Simulation summary

According to DFT-LDA, PbCdSe2 in P63mc has a cell volume per atom of 29 Å³/atom.

At the r2SCAN+D3(BJ) level, CH7N7O4 in Pc, monoclinic (under 2 GPa pressure) shows a cell volume per atom of 8 Å³/atom. Experiment gives CH7N7O4 (Pc) at ambient pressure a volume of 9.59 Å³/atom (293 K, diffraction).

According to rVV10, C10H5Cl2NO2 in P-1, triclinic has a cell volume per atom of 11 Å³/atom. Experiment gives C10H5Cl2NO2 (P-1) a volume of 11.82 Å³/atom (173 K, diffraction).

According to DFT (PBEsol), ZrSi3C4 in Amm2, orthorhombic has a cell volume per atom of 12 Å³/atom.

At the SevenNet-l3i5 (machine-learned potential) level, AuTaS3 in Cmcm, orthorhombic (under 16 GPa pressure) shows a cell volume per atom of 17 Å³/atom.

According to DFT (PBEsol), Sc2C in P-3m1 (at 16 GPa) has a cell volume per atom of 15 Å³/atom.

At the HSE06 hybrid DFT level, Y3Co2In3 in P-62m shows a cell volume per atom of 22 Å³/atom.

According to MS-PBEl, SrAg2GeSi in I4mm, tetragonal has a cell volume per atom of 21 Å³/atom.

At the rVV10 level, Ta4ReTe10 in Cm, monoclinic (+2% (001) biaxial strain) shows a cell volume per atom of 28 Å³/atom.

At the DFT (PBEsol) level, HgPbZn2Te4 in C2/m shows a cell volume per atom of 26 Å³/atom.

At the HISS level, ZrNbMo2Cr4C4 in I4mm, tetragonal shows a cell volume per atom of 11 Å³/atom.

At the r2SCAN meta-GGA level, CsCl-type TiCo shows a cell volume per atom of 13 Å³/atom.

At the SG4 level, Ga5N4P in I-4m2, tetragonal (-0.5% (001) biaxial strain) shows a cell volume per atom of 13 Å³/atom.

According to SevenNet-l3i5 (machine-learned potential), Sr3PbCu2O6 in P-1, triclinic (P-1 configuration, 39% heteroatomic pairs) has a cell volume per atom of 15 Å³/atom.

At the DFT (PBEsol) level, ordered W0.8Mo0.2N in P-6m2, hexagonal (-1% (11-20) biaxial strain) shows a cell volume per atom of 10 Å³/atom.

According to r2SCAN+D3(BJ), GaAl4P2As3 in I-4m2, tetragonal has a cell volume per atom of 22 Å³/atom.

At the mBEEF level, Pt3AgIn2 in P4/mmm, tetragonal shows a cell volume per atom of 17 Å³/atom.

At the PET-MAD-S 1.6 (machine-learned potential) level, zinc-blende InSb in F-43m, cubic (-1.6% (110) biaxial strain) shows a cell volume per atom of 34 Å³/atom. Experiment gives unstrained InSb (F-43m) a volume of 33.98 Å³/atom (diffraction).

According to vdW-DF3-opt1, KNi2S2 in I4/mmm, tetragonal has a cell volume per atom of 17 Å³/atom. Experiment gives KNi2S2 (I4/mmm) a volume of 18.44 Å³/atom (diffraction).

According to MACE-MPA-0 (machine-learned potential), Sr2HfSnO6 in Fm-3m, cubic (under 10 GPa pressure) has a cell volume per atom of 13 Å³/atom.

At the r2SCANh+SOC level, CsNbS2 in P-6m2 shows a cell volume per atom of 22 Å³/atom.

According to r2SCAN meta-GGA, Al8PAs5Sb2 in R3m (+1% biaxial strain in the (11-20) plane) has a cell volume per atom of 24 Å³/atom.

According to r2SCAN+D3(BJ), InSbS3 in Cmc21 has a cell volume per atom of 24 Å³/atom.

According to r2SCAN meta-GGA, Ti3Mo5 in Im-3m, cubic has a cell volume per atom of 16 Å³/atom.

According to r2SCAN+D3(BJ), 1T-VTe2 (spin-paired calculation) has a cell volume per atom of 25 Å³/atom. Experimentally, VTe2 (C2/m) has a volume of 24.47 Å³/atom (diffraction).

At the HSE06 hybrid DFT level, SrRuFeO6 in P-31c, trigonal (-3% (0001) biaxial strain) shows a cell volume per atom of 13 Å³/atom.

According to r2SCAN+D3(BJ), B8 AlAs has a cell volume per atom of 18 Å³/atom. In experiments on AlAs (F-43m), the volume is 22.67 Å³/atom (diffraction).

At the MACE-MPA-0 (machine-learned potential) level, Sr6Ga2O in Fm-3m, cubic shows a cell volume per atom of 32 Å³/atom.

At the PET-OMat-S (machine-learned potential) level, Fe3CoPd2Ni6 in P4mm, tetragonal (+1% (110) biaxial strain) shows a cell volume per atom of 12 Å³/atom.

According to r2SCAN meta-GGA, Be2HgZn2Te5 in I-4m2 has a cell volume per atom of 27 Å³/atom.

At the r2SCAN+D3(BJ) level, NbW2S2Se4 in P3m1, trigonal shows a cell volume per atom of 21 Å³/atom.

According to SCAN, AuCuGaAl in F-43m, cubic has a cell volume per atom of 15 Å³/atom.